{"formula": "ordered Ta₀.₅Nb₀.₅Ru", "sg": "P4mm, #99", "case": "ε_biax = +1.5% in the (110) plane", "xc": "DFT (r2SCAN)", "a-axis length [Å]": 3.050, "c [Å]": 27.70, "crystallographic density D_x [g/cm^3]": 12.28, "average nearest-neighbour interatomic distance [Å]": 2.679, "min. Ru–1NN distance [Å]": 2.613, "longest Ru bond length in the first coordination shell [Å]": 3.348}
{"formula": "Ruddlesden–Popper Sr3Ti2O7", "sg": "I4/mmm", "case": "-1.6% uniaxial strain along [110]", "xc": "DFT-PBE", "a-axis length [Å]": 3.913, "c [Å]": 20.60, "crystallographic density D_x [g/cm^3]": 4.956, "average nearest-neighbour interatomic distance [Å]": 2.122, "min. Sr–1NN distance [Å]": 2.508, "longest Sr bond length in the first coordination shell [Å]": 2.800, "observed": "unstrained Sr3Ti2O7 (I4/mmm): a = 3.901, c = 20.339 Å (Rietveld refinement of powder X-ray diffraction)"}
{"formula": "AgNiAsCl", "sg": "R3m, #160", "case": "ε_biax = -0.75% in the (0001) plane", "xc": "DFT-PBEsol", "a-axis length [Å]": 3.239, "c [Å]": 22.67, "crystallographic density D_x [g/cm^3]": 6.697, "average nearest-neighbour interatomic distance [Å]": 2.389, "min. Ni–1NN distance [Å]": 2.303, "longest Ni bond length in the first coordination shell [Å]": 2.487}
{"formula": "Sn₃PbGe₄Si₄", "sg": "Cm, #8", "case": "uniaxial [010] strain of -0.5%", "xc": "DFT (r2SCAN)", "a-axis length [Å]": 13.83, "b [Å]": 4.159, "c [Å]": 11.92, "crystallographic density D_x [g/cm^3]": 5.182, "average nearest-neighbour interatomic distance [Å]": 2.472, "min. Ge–1NN distance [Å]": 2.384}
{"formula": "hexagonal close-packed Ru", "xc": "DFT-PBE", "a-axis length [Å]": 2.720, "c [Å]": 4.295, "crystallographic density D_x [g/cm^3]": 12.20, "average nearest-neighbour interatomic distance [Å]": 2.660, "observed": "a = 2.7, c = 4.28 Å (hcp), density = 12.41 g/cm³ (hcp, 298 K)"}
{"formula": "Al6P5As", "sg": "P3m1", "case": "+2% biaxial strain in the (0001) plane", "xc": "DFT-PBEsol", "a-axis length [Å]": 3.971, "c [Å]": 18.86, "crystallographic density D_x [g/cm^3]": 2.525, "average nearest-neighbour interatomic distance [Å]": 2.381, "min. Al–1NN distance [Å]": 2.371, "longest Al bond length in the first coordination shell [Å]": 2.457}
{"formula": "YAlO₃", "sg": "R3̄c, #167", "case": "uniaxial [0001] strain of +1.5%", "xc": "DFT-PBEsol", "a-axis length [Å]": 5.243, "c [Å]": 12.79, "crystallographic density D_x [g/cm^3]": 5.364, "average nearest-neighbour interatomic distance [Å]": 1.959, "min. Y–1NN distance [Å]": 2.227, "longest Y bond length in the first coordination shell [Å]": 2.227, "observed": "unstrained YAlO3 (orthorhombic perovskite, Pnma): density = 5.35 g/cm³"}
{"formula": "CdMnTi2O6", "sg": "R3", "case": "+0.75% biaxial strain in the (0001) plane", "xc": "DFT-PBE", "a-axis length [Å]": 5.264, "c [Å]": 14.52, "crystallographic density D_x [g/cm^3]": 5.134, "average nearest-neighbour interatomic distance [Å]": 1.951, "min. Mn–1NN distance [Å]": 2.111, "longest Mn bond length in the first coordination shell [Å]": 2.296}